{"formula": "KNa2VO8", "sg": "I-42m", "xc": "PBEsol", "volume per atom [Å^3/atom]": 12.7}
{"formula": "Al5C3N", "sg": "P6_3mc", "xc": "vdW-DF3-opt2", "volume per atom [Å^3/atom]": 11.5, "experimental value": "volume 11.22 Å³/atom (diffraction)"}
{"formula": "SrCd2TeO6", "sg": "R-3", "xc": "r2SCAN+D4", "volume per atom [Å^3/atom]": 13.8}
{"formula": "Sr2CoZnO2Se2", "sg": "P3m1", "case": "-1.5% [11-20] uniaxial strain", "xc": "PBEsol", "remark": "not the ground state", "volume per atom [Å^3/atom]": 19.5}